Simulation summary

According to PBEsol, LuCsSe2 [R-3m] has an electron band mass of 0.41 m_e.

At the BLYP level, Zn2AlInP2S2 [R3m] (1 + 1 superlattice) shows an average volume per atom of 23.5 Å³ per atom.

At the PBEsol0 level, Cd3HgSeSTe2 [P3m1] (1 + 1 superlattice) shows a theoretical band gap Eg of 0.87 eV.

According to PBEsol, MoZnSr2O6 [Fm-3m] has a theoretical band gap Eg of 1.94 eV. In experiments on MoZnSr2O6 (I4/m), the band gap is 2.7 eV (powder, diffuse reflectance).